Simulation summary

| Compound | Symmetry | Theory | Computed energy band gap [eV] | measured |
|---|---|---|---|---|
| BaPdZnSb2 | No. 129 | HSE06 | 0.0 | - |
| CsFe2P6O18 | C2/m | HSE06 | 0.0 | - |
| BaGa2O4 | P6322 | HSE06 | 4.8 | - |
| BaCuPd2F8 | No. 2 | HSE06 | 3.2 | - |
| TlUO2(HSeO3)(SeO3) | No. 14 | HSE06 | 3.9 | - |
| NiPd5Pt2 | I4/mmm | HSE06 | 0.0 | - |
| inverse Heusler Fe2CuAl | - | r2SCAN | 0.0 | - |
| Na2MnSe2 | No. 72 | HSE06 | 3.0 | - |
| LiRhI4 | No. 12 | HSE06 | 1.3 | - |
| CsZnCl3 | No. 12 | HSE06 | 6.0 | - |
| SrPt | No. 62 | r2SCAN | 0.0 | - |
| PtGeS | No. 29 | HSE06 | 1.4 | - |
| Ba6Lu2Mo3O18 | No. 166 | HSE06 | 3.3 | - |
| Zr2Se3 | No. 9 | HSE06 | 0.0 | - |
| NaLaHgF6 | No. 143 | HSE06 | 5.4 | - |
| Na2Sc2ZrS6 | No. 12 | HSE06 | 2.4 | - |
| phenakite-type lithium tetrafluoroberyllate | - | HSE06 | 10.1 | - |
| CaTaWO6 | No. 102 | HSE06 | 1.4 | - |
| NiPt4 | No. 87 | HSE06 | 0.0 | - |
| spinel ZnSc2S4 | - | HSE06 | 1.6 | band gap = 2.1 eV (powder, 300 K, optical) |
| V4WS8 | No. 194 | HSE06 | 0.3 | - |
| β-lithium metatitanate | No. 15 | HSE06 | 4.8 | - |
| Tl2Ni3PdSe6 | No. 164 | r2SCAN | 0.1 | - |
| Ca2Au4Al3Sn | No. 115 | r2SCAN | 0.0 | - |